Calculated properties

Calculations on tetragonal Fe$_4$N$_3$ (I4/mmm) (FM ordering) with r²SCAN yield a calculated band-gap energy of 0.0 eV.

Calculations on layered perovskite Nb$_2$Sr$_2$O$_7$ (Cmc2$_1$) (uniaxial strain ∥ [100]: -1%) with r²SCAN yield an effective mass of electrons of 1.13 mₑ.

Experiment gives MoC (phase not stated) a formation enthalpy of -2 kcal/mol (298 K). Calculations on rocksalt MoC with r²SCAN yield a formation energy per atom of 0.1 eV/atom.

With vdW-DF3-opt2, we obtain for trigonal Mo$_2$W$_2$STe$_7$ (P3m1) (remark: doubtful: the gap is so narrow that the bands may be crossed or inverted) a calculated band-gap energy of 0.1 eV.

With LDA, we obtain for trigonal In$_3$Pt$_2$ (P$\bar{3}$m1) a formation energy per atom of -0.5 eV/atom.

With BEEF-vdW, we obtain for monoclinic Pd$_{10}$MoV (C2/m) a mean atomic volume of 15 Å^3/atom.

Calculations on orthorhombic VTe (Cmcm) (biaxially strained by +2% in the (001) plane) with HSE06 yield a calculated band-gap energy of 0.2 eV.

Calculations on MnFePtNi (Pmmm) (at 3 GPa) with BLYP yield a magnetic moment per atom of 0.0 μ_B/atom.

With r2SCAN+rVV10, we obtain for triclinic C$_{10}$H$_{14}$FeN$_4$O$_{12}$ (P$\bar{1}$) (at 2 gigapascals) a softest optical mode frequency at q = 0 (negative if unstable) of 68.01 cm^-1.

With HSE06, we obtain for tetragonal SiTe$_2$ (I4/mcm) a formation energy per atom of 0.4 eV/atom.

With r²SCAN, we obtain for tetragonal SnCuPd$_2$ (P4/mmm) an elastic stiffness constant C$_{13}$ of 138.9 GPa, an elastic stiffness constant C$_{33}$ of 205.2 GPa, an elastic stiffness constant C$_{44}$ of 62.58 GPa, a ν$_{VRH}$ of 0.356, a longitudinal acoustic velocity (polycrystalline average) of 4.590 km/s and a polycrystalline transverse sound velocity of 2.169 km/s.

Measurements on RuLuBa2O6 (Fm-3m) find a volume of 14.15 Å³/atom (diffraction). Calculations on cubic RuLuBa$_2$O$_6$ (Fm$\bar{3}$m) with HSE06 yield a mean atomic volume of 14 Å^3/atom.